Calculated properties

phonons at Γ and the response to a field (r2SCAN+rVV10) run on RhTe6I3 in R-3c finished: static permittivity, as AMSET was given it = 23.6, polar phonon's effective energy = 14 meV
DFT (r2SCAN) run on β-yttrium pyrosilicate finished: volume = 13 Å³/atom [lab value: volume 12.91 Å³/atom (100 K, diffraction)]